compound & space group & system & method & calculated widest gap near the Fermi level [eV] & calculated gap between filled and empty levels [eV] & lab value \\
\hline
CdGa$_{2}$O$_{4}$ spinel & - & - & HSE06 hybrid DFT & 3.413 & 3.413 & band gap 3.5 eV (powder, diffuse reflectance) \\
Mg$_{2}$ZnO$_{3}$ & P-3m1 & neutral Zn-on-Mg antisite (Zn$_\text{Mg}$), 24 atoms per supercell & HSE06@PBE & 4.588 & 4.588 & - \\